PdIn2F5 [P4/mmm] by DFT-PBEsol (remark: doubtful: the k-mesh, or the interpolation on it, may be too coarse) => reflectivity at 589 nm 5.576 %, real part of the complex refractive index at 589 nm 1.613, extinction coefficient k at 589 nm 0.069
chalcopyrite cadmium tin arsenide by DFT-r2SCAN => reflectivity at 589 nm 38.47 %, real part of the complex refractive index at 589 nm 3.405, extinction coefficient k at 589 nm 1.652, real part of the complex refractive index at 193 nm 1.292, extinction coefficient k at 193 nm 2.245; vs measured: refractive index = 3.7 (experimental value quoted from a compilation)
PbGe2SSe2 [Imm2] by DFT-PBEsol => reflectivity at 589 nm 59.29 %, real part of the complex refractive index at 589 nm 5.609, extinction coefficient k at 589 nm 3.381, real part of the complex refractive index at 193 nm 1.187, extinction coefficient k at 193 nm 1.721
Sb2STe2 [P2/m], +2% strain along [010], no Poisson relaxation by rev-vdW-DF2 => reflectivity at 589 nm 70.31 %, real part of the complex refractive index at 589 nm 4.114, extinction coefficient k at 589 nm 5.410, real part of the complex refractive index at 193 nm 1.343, extinction coefficient k at 193 nm 1.357
Co5GaAs [P4/mmm] by DFT-r2SCAN => reflectivity at 589 nm 60.41 %, real part of the complex refractive index at 589 nm 2.199, extinction coefficient k at 589 nm 3.462, real part of the complex refractive index at 193 nm 1.722, extinction coefficient k at 193 nm 1.587
AlBPSb [Pm], -2% equibiaxial strain in (001) by DFT-r2SCAN => reflectivity at 589 nm 33.49 %, real part of the complex refractive index at 589 nm 3.719, extinction coefficient k at 589 nm 0.314, real part of the complex refractive index at 193 nm 1.528, extinction coefficient k at 193 nm 2.861
Ta2TiVC3 [Cm] by DFT-PBEsol => reflectivity at 589 nm 53.13 %, real part of the complex refractive index at 589 nm 3.734, extinction coefficient k at 589 nm 3.075, real part of the complex refractive index at 193 nm 1.925, extinction coefficient k at 193 nm 2.292
ScAuGa [P-6m2] by revTPSS => reflectivity at 589 nm 48.83 %, real part of the complex refractive index at 589 nm 2.566, extinction coefficient k at 589 nm 2.710, real part of the complex refractive index at 193 nm 1.381, extinction coefficient k at 193 nm 2.148
Ga2Al4As3Bi3 [P3m1] by TASK => reflectivity at 589 nm 31.86 %, real part of the complex refractive index at 589 nm 3.547, extinction coefficient k at 589 nm 0.379, real part of the complex refractive index at 193 nm 1.468, extinction coefficient k at 193 nm 2.479
copper(I) dicyanamide [Cmcm] by HSE06+BSE => reflectivity at 589 nm 17.34 %, real part of the complex refractive index at 589 nm 2.427
Nb2RuCo3Si4 [P-4m2], external pressure of 15 GPa by DFT-r2SCAN => reflectivity at 589 nm 51.46 %, real part of the complex refractive index at 589 nm 4.296, extinction coefficient k at 589 nm 2.712, real part of the complex refractive index at 193 nm 1.770, extinction coefficient k at 193 nm 2.260
L12 titanium trialuminide [Pm-3m] by DFT-PBEsol => reflectivity at 589 nm 51.32 %, real part of the complex refractive index at 589 nm 3.250, extinction coefficient k at 589 nm 2.940, real part of the complex refractive index at 193 nm 0.714, extinction coefficient k at 193 nm 3.074
Mo2Ru [I4/mmm] by DFT-PBEsol => reflectivity at 589 nm 55.89 %, real part of the complex refractive index at 589 nm 3.374, extinction coefficient k at 589 nm 3.386, real part of the complex refractive index at 193 nm 0.779, extinction coefficient k at 193 nm 2.907
BaAl2SnO6 [P4/mmm] by DFT-r2SCAN => reflectivity at 589 nm 15.01 %, real part of the complex refractive index at 589 nm 2.031, extinction coefficient k at 589 nm 0.611, real part of the complex refractive index at 193 nm 2.177, extinction coefficient k at 193 nm 0.397
Ba2CuFeO3S [P4/nmm], -3.6% biaxial strain in the (100) plane, other dimensions held by DFT-r2SCAN => reflectivity at 589 nm 20.00 %, real part of the complex refractive index at 589 nm 2.612, extinction coefficient k at 589 nm 0.116, real part of the complex refractive index at 193 nm 2.048, extinction coefficient k at 193 nm 0.986
YAu4Hg2 [I4/mmm] by DFT-r2SCAN => reflectivity at 589 nm 63.81 %, real part of the complex refractive index at 589 nm 2.671, extinction coefficient k at 589 nm 4.005, extinction coefficient k at 193 nm 1.611